| compound | space group | system | measured | functional | remark | result |
|---|---|---|---|---|---|---|
| In3AsSe6 | P-1, No. 2 | - | - | r2SCAN+rVV10 | - | density ρ 5.44 g/cm^3; E_hull (compound itself excluded from the hull) 35 meV atom⁻¹; energy of cohesion 3.23 eV atom⁻¹ |
| Nb4MoC4 | I4/m | - | - | r2SCAN | - | density ρ 7.89 g/cm^3; E_hull (compound itself excluded from the hull) 13 meV atom⁻¹; energy of cohesion 7.45 eV atom⁻¹; N(EF) 0.29 per eV per atom |
| Ag2ZnIn2S5 | Cm, No. 8 | - | - | r2SCAN+rVV10 | - | G 17 GPa; Young's modulus 47 GPa |
| Ga2Ge2O7 | C2/c, No. 15 | - | - | HSE06 | - | volume 12 Å3/atom |
| CaPtGa4 | Cmcm | (010) surface | - | r2SCAN+rVV10 | - | WF 4.4 eV |
| hexagonal DyPdAl | - | interstitial hydrogen atom | - | r2SCAN | 4f moments left out | binding energy (BE) of one additional H atom 0.46 eV; relaxation volume of one H interstitial 3.2 Å^3; Δμ_tot of the cell upon incorporation of a single H atom 0.00 μB |
| ScZr3C3O | Amm2, No. 38 | (102) slab | - | PET-MAD | - | MLIP molecular adsorption energy of H2 (MLIP-relaxed structures) -0.18 eV |
| kesterite-type Cu2ZnSnS4 | - | neutral vacant sulfur site | - | r2SCAN | - | change in total cell magnetization due to one vacancy 0.00 μB |
| CaY2S4 | Pnma, No. 62 | - | - | a hybrid's calculation of manganese's light (HSE06 ΔSCF on r2SCAN+U's structure, scaled to measurement) | - | luminescence energy of divalent manganese 2.163 eV |
| BaAg2HgF6 | Cmmm, No. 65 | (001) slab | - | r2SCAN | - | surface energy per unit area 0.3 J/m² |
| RbYO2 | R-3m | - | - | r2SCAN | - | density ρ 5.02 g/cm^3; E_hull (compound itself excluded from the hull) -115 meV atom⁻¹; energy of cohesion 5.59 eV atom⁻¹ |
| Hg2CdSe3 | Imm2, No. 44 | - | - | r2SCAN+rVV10, for its lowest face | - | surface energy γ 0.30 J/m²; ionisation energy (IE) for this crystal face 5.76 eV |
| Sc5O7 | C2/m, No. 12 | (20-3) slab | - | r2SCAN+rVV10 | - | WF 3.5 eV |
| AgAuTe4 | P2/c, No. 13 | - | bulk modulus 41.1 GPa (low-pressure monoclinic P2/c, single crystal, 300 K, high-pressure XRD) | r2SCAN | - | bulk modulus 31 GPa |
| Dy2Pd4Ga3 | Cmce, No. 64 | - | - | r2SCAN | - | density ρ 10.01 g/cm^3; E_hull (compound itself excluded from the hull) 1 meV atom⁻¹; N(EF) 0.49 per eV per atom |
| TaNb3Se2 | C2/m, No. 12 | - | - | r2SCAN | - | G 62 GPa; Young's modulus 161 GPa |